Computed values

formula, space group, system, method, remark, result, experiment
CdS, R3m, -, LDA, -, mean atomic volume 24 A^3/atom, CdS (F-43m): volume 24.81 Å³/atom (diffraction)
BaCa₂ZnO₄, Cmmm, -, MACE-MPA-0 (machine-learned potential), doubtful: the cell and its end members may not have kept one structure, enthalpy of mixing ΔH_mix from the Cmmm end members Ca₃ZnO₄ and Ba₃ZnO₄ 69.29 meV/atom, -
H4PbNCl3, R3, -, HSE06, -, calculated Eg^dir 3.755 eV, -
Ge₄SSe₂Te, Cmmm, -, PBEsol, -, formation energy per atom -0.2 eV atom⁻¹, -
Fr₂Cs₃RbH₆, Cm, -, PET-MAD-S 1.6 (machine-learned potential), without LO-TO splitting, highest-frequency Γ mode without LO–TO splitting 699 cm⁻¹, -
Be₄TeS₃, Pm, -, optB86b-vdW, -, calculated bandgap energy 1.8 eV, -
TaRhNi, P63/mmc, -, r2SCAN, doubtful, density of states within about 0.2 eV of the Fermi energy 0.377 states/eV per atom, -
InBN2, I-42d, -, r2SCAN, -, mass density 6.614 g/cm^3; mean nearest-neighbour distance 1.754 Å; cell length a 4.512 Å; cell length c 7.579 Å; avg. NN distance at the B site (4 neighbors) 1.616 Å, -
CaMg₂Bi₂, P3̄m1, under biaxial strain of -0.75% in the (0001) plane, HSE06, -, calculated bandgap energy 1.2 eV, -
MgGeAs2, I-42d, -, r2SCAN, -, mean atomic volume 25 A^3/atom, -
CsSrH₂F, P4/mmm, at 1.5 GPa, HSE06, -, calculated Eg^dir 3.706 eV, -
Cd₂Hg₂S₃Se, Amm2, -, r2SCAN, -, hole effective mass (harmonic mean over directions) 0.157 m0, -
Mg₂AuAs, Fm3̄m, -, PBEsol, -, minimum optical phonon frequency ω_min at the Γ point (imaginary modes negative) 47.07 cm⁻¹, -
Zr₂CS, R3m, -, PBEsol, -, mean atomic volume 15 A^3/atom, Zr2CS (P63/mmc): volume 15.12 Å³/atom (diffraction)
Co₄CuAgAl₂, Cmmm, "under biaxial strain of +4.5% in the (001) plane, other dimensions fixed", PBEsol, without LO-TO splitting, highest-frequency Γ mode without LO–TO splitting 308 cm⁻¹, -
Hf₂TiS₆, C2/m, -, vdW-DF3-opt2, doubtful: it includes the strain energy of another functional's geometry, formation energy per atom -1.7 eV atom⁻¹, -
NaZnP, P6̄m2, -, PBEsol, -, bulk elastic modulus 46 GPa, -
In4BiSb3, P-43m, -, PBEsol, without LO-TO splitting, highest-frequency Γ mode without LO–TO splitting 167 cm⁻¹, -
VBiO₅, C2/c, -, PBEsol, doubtful, "relative permittivity εr (electronic contribution, averaged over directions) 5.120; directionally averaged long-wavelength refractive index 2.263", -
Ti4Mo, I4/m, -, PBEsol+DMFT, -, largest lasting magnetic moment of any d shell in the paramagnetic regime 0.205 μ_B; maximum short-time (τ = 0) d-shell moment 1.720 μ_B; quasiparticle mass enhancement factor m*/mb 1.198, -
10H-ZnS, -, under biaxial strain of +1.5% in the (112̄0) plane, r2SCAN, -, cell length c 31.60 Å; mass density 4.059 g/cm^3; mean nearest-neighbour distance 2.343 Å; minimum first-shell coordination distance d_min of S 2.343 Å; maximum first-shell bond length around sulfur 2.359 Å; ε⊥ (normal to the (112̄0) plane) -1.131 %, "unstrained ZnS (wurtzite 10H, P63mc): a = 3.824, c = 31.2 Å; unstrained ZnS (α (hexagonal), P63mc): density 4.09 g/cm³ (theoretical density)"
Ca₂V₂O₇, P1̄, -, r2SCAN, -, mean atomic volume 13 A^3/atom, -
VCr₃W₂, Amm2, -, r2SCAN, -, calculated bandgap energy 0.0 eV, -
Zn4Cu, I4/mmm, -, PBEsol, -, bulk elastic modulus 103 GPa, -
YHfGa₆, P4/mmm, -, r2SCAN, -, mass density 7.965 g/cm^3; mean nearest-neighbour distance 2.897 Å; cell length a 4.151 Å; cell length c 8.298 Å; avg. NN distance at the Y site (12 neighbors) 2.969 Å, -
TiNiAgAl, F4̄3m, at 8 GPa, BEEF-vdW, -, minimum optical phonon frequency ω_min at the Γ point (imaginary modes negative) 132.4 cm⁻¹, -
Zr₂Ti₂GeSi, P4mm, -, MACE-MPA-0 (machine-learned potential), -, mean atomic volume 18 A^3/atom, -
BaZnGe, P6₃/mmc, under biaxial strain of +1.6% in the (0001) plane, HSE06, -, density of states within about 0.2 eV of the Fermi energy 0.082 states/eV per atom; ΔE vs. the undeformed cell 4.413 meV/atom; average of the two in-plane principal stresses (tension taken as positive) 1.573 GPa, -
Hf₂MnPd, Fm3̄m, -, PBEsol, -, minimum optical phonon frequency ω_min at the Γ point (imaginary modes negative) 151.0 cm⁻¹, -
alpha-SrSiO₃, -, under biaxial strain of +1.6% in the (100) plane, HSE06, -, minimum optical phonon frequency ω_min at the Γ point (imaginary modes negative) 80.84 cm⁻¹, -
LaAlOTe₂, Pca2₁, -, MACE-MPA-0 (machine-learned potential), -, formation energy per atom -1.7 eV atom⁻¹, -
Na₂Ni₂PdSe₄, C2/m, -, PBEsol, -, bulk elastic modulus 30 GPa, -